r2SCANh run on monoclinic TlGaSe2 finished: calculated lowest direct bandgap = 2.28 eV
AM05 run on tetragonal Li2B4O7 (I41cd, no. 110) finished: shear modulus (isotropic average) = 41.3 GPa, polycrystalline elastic modulus E = 90.6 GPa, isotropic Poisson ratio ν = 0.0986, C11 = 119 GPa, C12 = 5.8 GPa, C13 = 22.3 GPa [expt.: C11 127.6 GPa (single crystal, 298 K, plate resonance), C12 3.57 GPa (tetragonal (4mm), single crystal), C13 30 GPa (single crystal)]
rVV10 run on A-type La2O3 finished: calculated lowest direct bandgap = 3.83 eV [expt.: La2O3 (C-form, Ia-3): optical gap 5.6 eV (film, onset of strong absorption, UV absorption edge)]
r2SCAN meta-GGA run on chalcopyrite-type ZnGeP2 finished: ion-clamped dielectric constant = 10.5 [expt.: electronic permittivity 10.07 (chalcopyrite)]
rev-vdW-DF2 run on NiO (Fm-3m) finished: ω_TO(Γ) = 353 cm^-1 [expt.: zone-centre TO phonon 401 cm⁻¹ (298 K, infrared absorption)]
HISS run on CdI2-type MnI2, at the r2SCAN+U+rVV10 geometry finished: calculated band gap E_g = 3.91 eV [expt.: MnI2 (P-3m1): band gap 4.4 eV (film, 1 layer, scanning tunnelling microscopy and spectroscopy)]
MS2 run on monazite-type PbCrO4 finished: shear modulus (isotropic average) = 21.0 GPa, polycrystalline elastic modulus E = 54.9 GPa, isotropic Poisson ratio ν = 0.304, C11 = 107 GPa, C12 = 18.8 GPa, C13 = 32.1 GPa
DFT-LDA run on rock-salt ThN finished: unit-cell edge length a = 5.098 Å [expt.: a = 5.159 Å (NaCl type, 298 K, melted in 1.5 atm N2, purest sample, Debye-Scherrer X-ray diffraction)]
r2SCAN+rVV10 run on tetragonal PbWO4 finished: C33 = 104 GPa, C44 = 27.1 GPa, C66 = 44.9 GPa
BLYP run on Bi3(TeO6)(BO3) (P63) finished: formation energy from the elements = -1.43 eV atom⁻¹
MS2 run on monoclinic SrHI3O9 (P21/c, no. 14) finished: formation energy from the elements = -0.93 eV atom⁻¹
PBE0 run on zinc-blende ZnSe (F-43m) finished: bulk modulus B = 63 GPa [expt.: bulk modulus 61.8 GPa]
DFT-LDA run on lithiophilite (LiMnPO4) finished: Mn spin moment = 3.98 μ_B [expt.: ordered moment 4.29 μB (olivine, for Mn)]
HSE06 hybrid DFT run on rhombohedral VCl3 (R-3, no. 148) finished: calculated band gap E_g = 2.56 eV [expt.: VCl3 (R-3): band gap 2.08 eV (film, 1 layer, 4.3 K, scanning tunnelling spectroscopy)]
OFR2 run on MoSi2-type OsAl2 finished: unit-cell edge length a = 3.155 Å, c-axis lattice parameter = 8.277 Å [expt.: a = 3.162, c = 8.302 Å (MoSi2 type)]
MS2 run on La3Se4 (I-43d) finished: sound velocity, longitudinal = 4.04 km s⁻¹, transverse sound speed c_T = 2.04 km s⁻¹, Debye temperature = 229 K [expt.: Debye temperature 201 K (calorimetric, low-temperature heat capacity)]
rev-vdW-DF2 run on inverse Heusler Fe2CoGa finished: net magnetization = 1.27 μ_B/atom [expt.: Fe2CoGa (L2_1, Fm-3m): saturation moment per atom 1.27 μB]
rev-vdW-DF2 run on orthorhombic Ba2HgS5 (Pnma, no. 62) finished: volume per atom = 27.3 Å3/atom [expt.: volume 27.67 Å³/atom (293 K, diffraction)]
OFR2 run on chalcopyrite ZnSiP2 finished: formation energy from the elements = -0.35 eV atom⁻¹ [expt.: formation enthalpy -123.9 kJ/mol]
B3LYP run on cubic CaF2 (Fm-3m, no. 225) finished: total (electronic + ionic) dielectric constant = 7.7 [expt.: static permittivity 6.76 (at 0.1 MHz)]
r2SCAN+D3 run on D022 TaPd3 (I4/mmm, no. 139) finished: volume per atom = 14.9 Å3/atom [expt.: volume 15.01 Å³/atom (diffraction)]
r2SCAN+D3 run on mullite-type BiMn2O5 finished: volume per atom = 11.4 Å3/atom [expt.: volume 11.59 Å³/atom (diffraction)]
SCAN run on rhombohedral CsGeCl3 (R3m) finished: volume per atom = 31.6 Å3/atom
revPBE run on wulfenite (PbMoO4) (I41/a, no. 88) (remark: the highest of several in any direction) finished: zone-center LO phonon frequency = 855 cm^-1